With r2SCAN+rVV10, we obtain for AgLuTe2 [P3m1, trigonal] a static k value of 15.0. With r2SCAN+rVV10, we obtain for Re2Bi4O13 [P-1, triclinic] a static k value of 22.1. With r2SCAN, we obtain for VRbB2O6 [Pmn21, orthorhombic] a static k value of 9.6. Calculations on garnet-type Sc2Cd3Ge3O12 with r2SCAN yield a static k value of 15.1. With r2SCAN, we obtain for SnCaP2Se6 [Pc, monoclinic] a static k value of 21.0. Calculations on phe-BeP2N4 with r2SCAN yield a static k value of 8.3. With r2SCAN+rVV10, we obtain for Ac2O2CN2 [P-3m1, trigonal] a static k value of 11.4. Calculations on VScCa2O6 [R3, rhombohedral] with r2SCAN yield a static k value of 41.8. Calculations on ZnBa2Sb2 [Ibam, orthorhombic] with r2SCAN+rVV10 yield a static k value of 18.6. With HSE06, we obtain for CuCaP [P63/mmc, hexagonal] a static k value of 18.1. Calculations on ScAcO3 [Pnma, orthorhombic] with r2SCAN yield a static k value of 30.9. With r2SCAN, we obtain for LaKS2 [R-3m, rhombohedral] a static k value of 12.0. Calculations on anatase-type SnO2 [I41/amd, tetragonal] with r2SCAN+rVV10 yield a static k value of 8.8. As measured, SnO2 (cassiterite, P42/mnm) has a static permittivity of 14 (natural mineral, dielectric-liquid separation method). With r2SCAN, we obtain for Al3K4Si3O12Cl sodalite a static k value of 4.4. Calculations on LiZr3O5N [P3m1] with HSE06 yield a static k value of 34.1. With r2SCAN+D4, we obtain for Li3BiSe2Br2 [P3m1] a static k value of 22.9. With r2SCAN+rVV10, we obtain for AuNaBr4 [I4/mcm, tetragonal] a static k value of 8.3. Calculations on TiLi2F6 [P42/mnm, tetragonal] with r2SCAN yield a static k value of 8.5. With r2SCAN+rVV10, we obtain for HfLuRbO4 [P2/m, monoclinic] a static k value of 12.8. With r2SCAN, we obtain for Cu3HoBr6 [R3, rhombohedral] a static k value of 6.6. With r2SCAN, we obtain for CaNbO4H [P21, monoclinic] a static k value of 23.2. With r2SCAN, we obtain for Ba3Te2O9 [P63/mmc, hexagonal] a static k value of 15.9. Calculations on AlNaPo2 [I4/mcm, tetragonal] with r2SCAN+rVV10 yield a static k value of 16.8. Calculations on ScP3O8F2 [P1] with r2SCAN yield a static k value of 5.4. With r2SCAN, we obtain for SOD-ZnO a static k value of 7.4. Measurements on ZnO (P63mc) find a static permittivity of 8.8 (298 K). With r2SCAN+rVV10, we obtain for HgLi2Br4 [Pmn21, orthorhombic] a static k value of 6.4. With r2SCAN+rVV10, we obtain for NaSbTe2 [R-3m, rhombohedral] a static k value of 65.0. Calculations on trigonal Rb2GeF6 with r2SCAN yield a static k value of 5.8. With r2SCAN+rVV10, we obtain for TaO2(ClO2) [Pc] a static k value of 26.8. With HSE06, we obtain for delafossite AlCuO2 [R-3m, rhombohedral] a static k value of 8.4. In the lab, it shows a static permittivity of 9.3 (single crystal, in the basal plane, infrared reflectance and fringe fit). Calculations on KAlF4 [Pnma] with r2SCAN yield a static k value of 5.0. With r2SCAN+rVV10, we obtain for HfClF3 [P21/m, monoclinic] a static k value of 6.6.